We ran TPSS on CrSeO₄ (space group C2/c, no. 15) (remark: doubtful: it includes the strain energy of another functional's geometry) and found that its formation energy is -0.9 eV per atom.
We ran WC on Ti₃HfSi₂Ge₂ (space group Pmm2, no. 25) and found that its density of states within about 0.2 eV of the Fermi energy is 0.539 states/eV per atom.
We ran PET-OMat-S+D3(BJ) (machine-learned potential) on Cs2SrZnBr6 (space group I4/m) and found that its wavenumber of the lowest-lying optical phonon at the Brillouin zone centre (negative if imaginary) is 22.31 1/cm.
We ran PBE on NiZrSi₂ (space group P4/mmm, no. 123) and found that its density of states within about 0.2 eV of the Fermi energy is 0.472 states/eV per atom and its average band velocity magnitude at EF is 4.769 10⁵ m/s.
When CO₂ (space group P3₂21, no. 154) (at 2.5 GPa) is calculated with SevenNet-l3i5+D3(BJ) (machine-learned potential), the mean atomic volume is 7 Å³ per atom. Experimentally, CO2 (Pa-3) at ambient pressure has a volume of 14.82 Å³/atom (150 K, diffraction).
When M'-LuTaO4 (space group P2/c) is calculated with r2SCAN, the mean atomic volume is 12 Å³ per atom. When LuTaO4 (P2/c) is measured, the volume is 11.92 Å³/atom (diffraction).
When Sn₃Ge₄C (space group P3m1, no. 156) ((101̄0) biaxial strain, ε = -2.25%) is calculated with GFN1-xTB (tight binding), the strain energy Es is 5.876 meV per atom and the average in-plane stress (tensile positive) is -1.876 GPa.
When Bi₁₂Os₄Eu (space group Im3̄, no. 204) is calculated with PBE+U, the magnetization M is 0.4 μB/atom.
We ran PBE on Pb2ZrTiO6 (space group I4mm) (+1.5% uniaxial strain along [001]) and found that its mean atomic volume is 14 Å³ per atom.
When Sn₂SiGe₃ (space group Cm, no. 8) (under uniaxial strain of +0.5% in the [010] direction) is calculated with r2SCAN, the a is 15.63 angstrom, the length of lattice vector b is 4.191 angstrom, the lattice parameter c is 9.962 angstrom, the D_calc is 5.120 g/cm3, the ⟨dNN⟩ is 2.504 angstrom and the shortest Ge nearest-neighbour distance is 2.386 angstrom.
When Cr₂Rb₂Cs₂O₅ (space group C2/c, no. 15) is calculated with PBE+U, the mean atomic volume is 22 Å³ per atom.
When a 2D slab of Bi₄S₃Te₃ is calculated with HSE06@PBE, the calculated bandgap is 0.8 eV.
When B20 RuSi is calculated with PBEsol0 (remark: doubtful: the step to a band edge, which was taken from another method's bands, may not hold here), the calculated bandgap is 1.4 eV. As measured, RuSi (P213) has a band gap of 0.26 eV (electrical transport).
We ran PW91 on alpha-cristobalite GeO₂ (space group P4₁2₁2, no. 92) (+1.6% (110) biaxial strain, out-of-plane dimension fixed) and found that its calculated bandgap is 3.5 eV. As measured, unstrained GeO2 (rutile, P42/mnm) has a band gap of 4.68 eV.
When rutile TiO2 (space group P42/mnm) is calculated with PBEsol, the hole effective mass (harmonic mean over directions) is 2.947 m₀. Experimentally, TiO2 (anatase, I41/amd) has a hole mass of 0.8 m_e.
When B4 MgO is calculated with PBE (remark: without LO-TO splitting), the top zone-centre optical mode is 522 1/cm. When MgO (rocksalt, Fm-3m) is measured, the highest zone-centre phonon is 396 cm⁻¹ (single crystal, 300 K, infrared spectroscopic ellipsometry).